3R-copper indium oxide / B3LYP (remark: the highest polar mode's) / TO(Γ) frequency 591 cm-1
A15 vanadium-gallium / PBE0 / V spin moment 1.79 μ_B
hexagonal yttrium orthoaluminate [#194] / B3LYP / cell volume per atom 12.0 Å^3/atom [observed: volume 12.34 Å³/atom (diffraction)]
Ti2GaN [P63/mmc] / r²SCAN / cell volume per atom 12.9 Å^3/atom
potassium lead chloride [#14] / r²SCANh (remark: it relaxed far from the starting structure) / calculated smallest direct band-gap energy E<sub>g</sub>,dir 4.83 eV [observed: band gap 4.79 eV (monoclinic)]
C15 NbCo2 [Fd-3m] / r²SCAN+D3 / cell volume per atom 12.8 Å^3/atom [observed: volume 12.95 Å³/atom (diffraction)]
Ba2BiInSe5 [Cmc21] / PBEsol / E<sub>form</sub> -1.23 eV atom⁻¹
lacunar spinel GaMo<sub>4</sub>S<sub>8</sub> [#216] / r²SCANh / calculated smallest direct band-gap energy E<sub>g</sub>,dir 0.85 eV
In2 Li2 Se6 Si1 [#9] / r²SCANh / calculated energy gap 2.58 eV [observed: optical gap 2.54 eV (at an unstated temperature)]
Ru2 Si1 Ti1 [#225] / MACE-MPA-0 (a learned potential that was trained on PBE), at its own relaxed structure and not DFT's / E<sub>form</sub> -0.88 eV atom⁻¹
B2 RhGa [#221] / optB88-vdW / a 3.039 angstrom [observed: a = 3.006 Å (B2)]
copper(I) thiocyanate [#61] / r²SCANh / calculated smallest direct band-gap energy E<sub>g</sub>,dir 3.49 eV [observed: CuSCN (rhombohedral beta-CuSCN, R3m): smallest direct gap 3.84 eV (film, UV-vis absorption)]
BaMn2Sb2 [I4/mmm] / r²SCAN / longitudinal velocity of sound 3.43 km s⁻¹ / shear wave velocity 1.90 km s⁻¹ / Θ<sub>D</sub> 205 K [observed: Debye temperature 207 K (tetragonal ThCr2Si2-type, calorimetric, PPMS calorimetry)]
B1 Fe2 O12 P3 [#176] / BEEF-vdW / Fe spin moment 3.81 μ_B
Ba3 P4 S16 Tb2 [#60] / revPBE / a 19.835 angstrom / lattice parameter b 10.621 angstrom / c 13.018 angstrom [observed: a = 19.113, b = 10.261, c = 12.616 Å (293 K, diffraction, on the paper's own axes)]
monoclinic nickel diphosphide / rev-vdW-DF2 / a 6.420 angstrom / lattice parameter b 5.611 angstrom / c 5.623 angstrom / crystallographic angle β 119.56 degrees [observed: a = 6.374, b = 5.616, c = 5.629 Å (single crystal, 100 K, single-crystal X-ray diffraction, on the paper's own axes)]